DFT results

kieserite (MgH₂SO₅) / r²SCAN / atomic volume 9.9 Å^3/atom; vs experimental value: volume 9.88 Å³/atom (diffraction)
NbCoS₄, 2D sheet, uniaxially strained by +1.5% along a shortest lattice vector, transverse dimensions unchanged / GGA-PBE / energy relative to the unstrained structure 1.815 meV/atom / in-plane uniaxial stress (+ tensile, − compressive) 1.449 N/m
MnTi₂Ca₂O₈ (C2/m, #12), +2% biaxial strain parallel to (001), zero out-of-plane strain / r²SCAN / calculated electronic band gap 2.49 eV
PbZn₂Sb (Pm, #6) / MACE-MPA-0 (machine-learned potential) (remark: doubtful; without LO-TO splitting) / highest Γ-point phonon frequency 133 cm⁻¹
ZrAlLaO₅ (Amm2, #38), pressurized to 6 GPa / MS2 / average electron effective mass 0.60 m_0
AuPt₂ (P-3m1, #164) / GGA-PBE (remark: without LO-TO splitting) / highest Γ-point phonon frequency 149 cm⁻¹
WMoGe2Si2 (Amm2), +2% biaxial strain in the (001) plane / LDA (remark: doubtful) / electronic DOS in a window of about ±0.2 eV centered on the Fermi energy 0.133 states/eV per atom
ZnCdSSe (P3m1, #156) / CHGNet 0.3.0+D3(BJ) (machine-learned potential) / G_Hill 14.07 GPa / Hill Young's modulus E_H 39.13 GPa / C11 78.16 GPa / C12 44.48 GPa / C13 48.27 GPa / C33 105.5 GPa